According to GGA-PBEsol, Y2Zn17 [R-3m] (+1.2% biaxial strain in the (0001) plane) has a density of states within about 0.4 eV of the Fermi energy of 0.245 states/eV per atom, an elastic strain energy of 2.308 meV per atom and a mean biaxial stress (tension positive) of 2.539 GPa.

According to r²SCAN+D3(BJ), Ta5S8 [C2/m] (+1.6% biaxial strain in the (100) plane) has an a of 25.21 Å, a unit-cell edge length b of 3.304 Å, a lattice parameter c of 5.837 Å, a ρ of 8.123 g/cm^3, an avg. NN distance rNN of 2.459 Å and a minimum first-shell distance around S of 2.432 Å.

According to r2SCAN meta-GGA, YZn2AlGa [Pmm2] has a calculated band gap of 0.00 eV.

According to HSE06 hybrid DFT, Hf2VPt [P4/mmm] has a volume per atom of 17.7 A^3/atom.

According to DFT-LDA, RbHfBr3 [P63/mmc] (remark: without LO-TO splitting) has an ω_max(Γ) of 200 cm-1.

At the HSE06+D3 level, In4Ga2Te3Se3 [P3m1] (at 4 GPa) shows a volume per atom of 27.6 A^3/atom.

According to mBEEF, Ba2Rh2Zn [Immm] has a density of states within about 0.2 eV of the Fermi energy of 0.372 states/eV per atom.

According to GGA-PBEsol, Ca2N2S [C2/c] has a volume per atom of 16.9 A^3/atom.

According to rev-vdW-DF2, AgAuCl4 [C2/m] (remark: doubtful) has a reciprocal of the direction-averaged inverse hole effective mass of 1.302 m_e.

According to LDA+SOC, CoPd3 [Cmmm] has a calculated band gap of 0.00 eV.

According to MACE-MPA-0 (machine-learned potential), PbCdSn4S6 [P2/m] (at 6 GPa) has a volume per atom of 22.6 A^3/atom.

According to SevenNet-0 (machine-learned potential), GdY3Al4O12 [Pm] has a volume per atom of 10.5 A^3/atom.

At the HSE06 hybrid DFT level, cubic ScN (+1.5% biaxial strain in the (110) plane, other dimensions held) shows a calculated smallest direct gap of 1.961 eV, an elastic strain energy of 8.484 meV per atom and a mean biaxial stress (tension positive) of 7.758 GPa. Experimentally, unstrained ScN (rock-salt, Fm-3m) has a smallest direct gap of 2.1 eV.

According to r2SCAN meta-GGA, VHg [Pm-3m] (remark: not the ground state; doubtful) has an E_f of 0.34 eV/atom.

At the SevenNet-0 (machine-learned potential) level, Fe2NiPd [P4/mmm] shows a wavenumber of the lowest-lying optical phonon at the Brillouin zone centre (negative if imaginary) of 106.5 cm-1.

According to r2SCAN meta-GGA, Cr6GaGe [Pm-3] (+2.4% biaxial strain in the (001) plane) has a density of states within about 0.2 eV of the Fermi energy of 0.765 states/eV per atom, an elastic strain energy of 19.56 meV per atom and a mean biaxial stress (tension positive) of 10.60 GPa.

According to r2SCAN meta-GGA, γ-Y2Si2O7 [P21/c] has a volume per atom of 12.9 A^3/atom. In the lab, Y2Si2O7 (C2/m) shows a volume of 12.91 Å³/atom (100 K, diffraction).

At the PET-MAD-S 1.6 (machine-learned potential) level, Pt2Al3 [P-3m1] (+2% uniaxial strain along [11-20], other dimensions held) shows an elastic strain energy of 4.444 meV per atom and a uniaxial stress (+ tensile, − compressive) of 4.354 GPa.

According to r2SCAN meta-GGA, Pb5Si8C [R3m] has a ρ of 6.566 g/cm^3, an avg. NN distance rNN of 2.483 Å, an a of 3.407 Å, a lattice parameter c of 96.06 Å and an avg. 1NN shell distance (Pb site) of 3.129 Å.

According to r²SCAN+D3(BJ), C48H26N20 [P-1] (at 3 GPa) (remark: doubtful: the cell isn't fully relaxed) has a volume per atom of 9.2 A^3/atom. In the lab, C48H26N20 (P-1) at ambient pressure shows a volume of 10.90 Å³/atom (200 K, diffraction).

At the HSE06 hybrid DFT level, AlGaNAs [Pmm2] (Pmm2 order with 22% unlike pairs) shows a density of states within about 0.4 eV of the Fermi energy of 0.079 states/eV per atom.

At the HSE03 level, CoAu2In [Pmmm] shows a magnetic moment of 0.00 μB/atom.

According to vdW-DF3-opt1, MgTiH6 [R-3] has an E_f of 0.10 eV/atom.

According to DFT-LDA, FeRhPt4 [Amm2] (on the lattice of FeRhNi4) has a magnetic moment of 0.56 μB/atom.